Computed values

* defect chalcopyrite mercury thiogallate, at the r²SCAN equilibrium geometry: DD-RSH-CAM with spin-orbit coupling calculated band gap 3.1 eV; vs expt.: band gap = 2.84 eV (single crystal, photoelectric measurements)
* Li4GeS4 [Pnma]: HSEsol calculated band gap 3.6 eV; vs expt.: band gap = 4.13 eV (orthorhombic)
* Ruddlesden–Popper Sr$_3$Ti$_2$O$_7$ [#139], at the r²SCAN equilibrium geometry: r2SCANh calculated band gap 3.2 eV; vs expt.: band gap = 3.14 eV (powder, UV-visible diffuse reflectance)
* tetragonal CsAuCl3 perovskite [I4/mmm], on the r2SCAN+rVV10 structure: r2SCANh calculated band gap 0.9 eV
* Ce15B8N25 [R-3c]: PBE0 calculated band gap 1.1 eV
* lacunar spinel AlV$_4$S$_8$ [#216]: RPBE calculated band gap 0.0 eV
* ZrSe3 [P21/m]: rVV10 calculated band gap 0.1 eV; vs expt.: optical gap = 1.25 eV (ZrSe3 type)
* Na2SiO3 [Cmc21]: DFT-HSE06 calculated band gap 5.7 eV
* orthorhombic beryllium silicon nitride: HSEsol calculated band gap 6.4 eV
* Na2ZnGe2Se6 [I4/mcm], on the r2SCAN+rVV10 structure: r2SCAN0 calculated band gap 3.1 eV; vs expt.: Na2ZnGe2Se6 (tetragonal): band gap = 2.36 eV
* γ-Si3N4 [Fd-3m]: BEEF-vdW calculated band gap 3.6 eV; vs expt.: band gap = 4.8 eV (cubic spinel, powder, soft X-ray absorption and emission spectroscopy)
* cubic aluminum nitride [#216]: SCAN calculated band gap 3.9 eV; vs expt.: band gap = 5.34 eV (zincblende)
* C40 CrSi2 [P6222]: PBE0 calculated band gap 2.1 eV; vs expt.: band gap = 0.35 eV
* sodium boride (NaB$_{15}$) [#74]: PBE0 calculated band gap 1.2 eV
* CsSc(SeO$_3$)$_2$ [#62], at the r²SCAN equilibrium geometry: G₀W₀@HSE06 calculated band gap 7.5 eV; vs expt.: optical gap = 5.2 eV (298 K, UV-vis diffuse reflectance)
* orthorhombic dicalcium germanide: OFR2 calculated band gap 0.5 eV
* Sr2CuO2Br2 [I4/mmm]: DFT-PBEsol calculated band gap 0.0 eV
* perovskite KCoF3 [Pm-3m]: r2SCANh calculated band gap 3.8 eV
* lithium copper vanadate [#74]: r2SCAN+U calculated band gap 1.9 eV; vs expt.: optical gap = 2.15 eV (single crystal, along b, ellipsometry on cooling)
* brownmillerite dicalcium ferrite: DFT-PBEsol calculated band gap 0.1 eV
* calcium platinum oxide (CaPtO$_3$) [#63]: DFT-HSE06 calculated band gap 3.2 eV
* scheelite-type barium molybdate: PBE0 calculated band gap 6.5 eV; vs expt.: optical gap = 4.47 eV (scheelite, powder, ball-milled 30 min at 850 rpm, crystallite size 27 nm, UV-Vis absorption)
* AlVTe2O8 [P21/c]: B3LYP calculated band gap 4.7 eV; vs expt.: band gap = 2.9 eV (UV-vis diffuse reflectance)
* cesium silver antimony chloride double perovskite: HSE06+D3 calculated band gap 2.2 eV